[PBE0] cubic strontium hexafluorozirconate (SrZrF6) (space group Fm-3m): atomic volume = 21.8 Å³/atom
[HSE06 hybrid DFT] Sr2CaWO6 (space group P21/c): atomic volume = 13.8 Å³/atom; vs experiment: volume = 13.84 Å³/atom (293 K, diffraction)
[r2SCAN+U] Ni3Pt5O12 (space group Immm): atomic volume = 10.9 Å³/atom
[r2SCAN+rVV10] (H3O)Li2(HF)2(HF2)F2 (space group P21/c): atomic volume = 7.7 Å³/atom
[r2SCAN meta-GGA] orthorhombic ordered InSb0.2As0.8 (space group Imm2): atomic volume = 29.8 Å³/atom
[r2SCAN+rVV10] triclinic RbAuHfTe3 (space group P-1): atomic volume = 31.3 Å³/atom
[r2SCANh] hexagonal BeWN2 (space group P63mc): atomic volume = 8.8 Å³/atom
[r2SCAN meta-GGA] CrNiP4 (space group P21212), no spin: atomic volume = 13.5 Å³/atom
[r2SCAN meta-GGA] monoclinic lead sesquioxide (Pb2O3) (space group P21/c): atomic volume = 15.6 Å³/atom; vs experiment: volume = 15.28 Å³/atom (diffraction)
[r2SCAN+rVV10] cubic Cs2PoCl6 (space group Fm-3m): atomic volume = 31.8 Å³/atom
[r2SCAN meta-GGA] orthorhombic SrPdZn (space group Pnma): atomic volume = 22.2 Å³/atom
[GGA-PBE] K2FeCl6 (space group Fm-3m): atomic volume = 26.7 Å³/atom
[r2SCAN meta-GGA] Cs3RhO3 (space group P-1): atomic volume = 23.8 Å³/atom
[r2SCAN+U] monoclinic KCoVSiO6 (space group C2): atomic volume = 12.4 Å³/atom
[r2SCAN meta-GGA] AlVF6 (space group R-3): atomic volume = 11.6 Å³/atom
[r2SCAN meta-GGA] KScBr4 (space group C2/c): atomic volume = 35.8 Å³/atom
[r2SCAN+U] triclinic Co3(PO4)2(OH)2 (space group P-1): atomic volume = 10.0 Å³/atom
[r2SCAN meta-GGA] rhombohedral Cs3Au3Sb2 (space group R-3m): atomic volume = 37.7 Å³/atom
[r2SCAN meta-GGA] hexagonal Ta3RhC2 (space group P63/mmc): atomic volume = 13.0 Å³/atom
[r2SCAN+U] tetragonal NaLaVO4 (space group P4/nmm): atomic volume = 13.5 Å³/atom
[r2SCAN meta-GGA] rhombohedral LiLuTeSe (space group R3m): atomic volume = 25.0 Å³/atom
[r2SCAN+U] rhombohedral sodium hexafluoroferrate (Na3FeF6) (space group R-3): atomic volume = 12.8 Å³/atom; vs experiment: Na3FeF6 (P21): volume = 12.60 Å³/atom (diffraction)
[r2SCAN+rVV10] tetragonal Tl2AgCuTe2 (space group P4/nmm): atomic volume = 27.3 Å³/atom
[PBE+U] orthorhombic Cr2TiNbO8 (space group Imm2): atomic volume = 10.7 Å³/atom